{"compound": "1T-PtS2", "space_group": "P-3m1", "system": "+1% biaxial strain in the (10-10) plane", "method": "LMBJ", "calculated band gap [eV]": 1.20, "expt.": "unstrained PtS2 (P-3m1): band gap 0.95 eV (layer-type structure)"}
{"compound": "In2SnGeGa2Se6", "space_group": "Amm2", "system": "(001) in-plane biaxial strain of +2.25%", "method": "HSE12s", "calculated band gap [eV]": 0.00}
{"compound": "MnPd4CuGa2", "space_group": "P4/mmm", "system": "external pressure of 1.5 GPa", "method": "DFT-PBEsol", "change in volume [%]": -0.852}
{"compound": "YMn3Ga9", "space_group": "C2/m", "system": "cell parameters taken from YMn3Al9", "method": "HISS", "density of states within about 0.4 eV of the Fermi level [states/eV per atom]": 0.285, "spin polarisation near the Fermi level [%]": -24.01, "largest spin moment on one atom [μB]": 3.681}
{"compound": "Co3AgAl4", "space_group": "Im-3m", "method": "MS-B86bl", "remark": "doubtful", "volume [Å³ per atom]": 12.8}
{"compound": "BaAgGa3", "space_group": "I4mm", "method": "TM", "remark": "doubtful: the cell isn't fully relaxed", "volume [Å³ per atom]": 22.2}
{"compound": "GeSn8C", "space_group": "R3m", "method": "WC", "density of states within about 0.2 eV of the Fermi level [states/eV per atom]": 0.210}
{"compound": "chalcopyrite CuAlSe2", "system": "[001] axis strained by +1%, remaining dimensions unchanged", "method": "SCAN", "calculated smallest direct gap [eV]": 1.427, "expt.": "unstrained CuAlSe2 (I-42d): band gap 2.65 eV"}